Calculated properties

Formula	Symmetry	System	Theory	Remark	Result	measured
N3 Nb2 Ti1	P-6m2	on the lattice of TiW2N3	DFT-PBEsol	-	mean nearest-neighbor separation 2.151 Å; average distance from the Nb site to its 6 nearest neighbors 2.175 Å	-
rhombohedral Sb	R-3m	-2% biaxial strain in the (10-10) plane	DFT-PBEsol	-	unit cell dimension c 10.85 Å; D_calc 6.946 g/cm3; mean nearest-neighbor separation 2.904 Å; shortest Sb–X distance (X in the first shell) 2.904 Å; first-shell Sb bond distance (max.) 3.262 Å; out-of-plane strain normal to (10-10) 1.671 %	unstrained Sb (hexagonal, R-3m): density 6.69 g/cm³ (293 K); unstrained Sb (rhombohedral, R-3m): a = 4.307, c = 11.273 Å (hexagonal axes)
Ir2P	Fm-3m	-	PET-OMAD-S (machine-learned potential)	-	average volume per atom 14.1 Å3/atom	volume 14.19 Å³/atom (diffraction)
wurtzite boron phosphide	-	at 8 GPa	DFT-PBEsol	-	c33 519.9 GPa; c44 138.2 GPa; ν (Hill average) 0.164; longitudinal sound velocity vl (polycrystalline) 11.70 km/s; polycrystalline transverse sound velocity 7.421 km/s; elastic Debye temperature θD 1091 K	BP (F-43m) at ambient pressure: Poisson's ratio 0.15 (polycrystal, derived from nanoindentation modulus and X-ray bulk modulus), Debye temperature 985 K
KLiF2	P4/mmm	-	DFT-PBEsol	-	elastic Debye temperature θD 426.5 K	-
Ag3 Al1	Pm-3m	-	PET-OMAD-S (machine-learned potential)	-	compression modulus 106 GPa	-
Ge1 O4 Sn1	I-4m2	-4.5% biaxial strain in the (100) plane	PET-OMAD-S+D3(BJ) (machine-learned potential)	-	average volume per atom 11.3 Å3/atom	-
greenockite (cadmium sulphide)	-	at 4.5 GPa	PBE+D3	-	electron band mass 0.14 m_0	CdS (P63mc) at ambient pressure: electron mass 0.204 m_e
KZnSb	P-6m2	-	TASK	-	calculated VBM–CBM gap 1.52 eV	-
zinc blende aluminium phosphide	-	-	DFT-PBEsol	-	direction-averaged hole mass mh (harmonic mean) 0.341 m_0; VRH shear modulus G 45.79 GPa; E_VRH 116.9 GPa; c11 128.0 GPa; c12 66.39 GPa; c44 59.70 GPa	-
elemental silver (Ag)	Fm-3m	-	DFT-PBE	-	average volume per atom 17.8 Å3/atom	volume 17.05 Å³/atom (293 K, diffraction)
Ba2CaN2	I4/mmm	-	DFT-PBEsol	without LO-TO splitting	highest-frequency Γ mode without LO–TO splitting 405 cm-1	-
AlSb	F-43m	-	DFT-HSE06	-	calculated VBM–CBM gap 1.82 eV	band gap 1.6 eV (zincblende, 0 K)
zinc blende beryllium selenide	F-43m	-1.5% biaxial strain in the (001) plane	GW (G₀W₀@PBE)	-	calculated min. direct gap 5.830 eV	unstrained BeSe (zincblende, F-43m): smallest direct gap 5.5 eV (direct gap at zone centre)
β-lithium aluminide	Fd-3m	+1% uniaxial strain along [110]	PET-OMat-S (machine-learned potential)	-	strain-induced change in total energy 0.398 meV atom⁻¹; axial stress under uniaxial loading (tensile positive) 0.794 GPa	-
Al1 N2 Sc1	R3m	-0.8% uniaxial strain along [1-100]	DFT-PBEsol	-	calculated min. direct gap 3.122 eV	-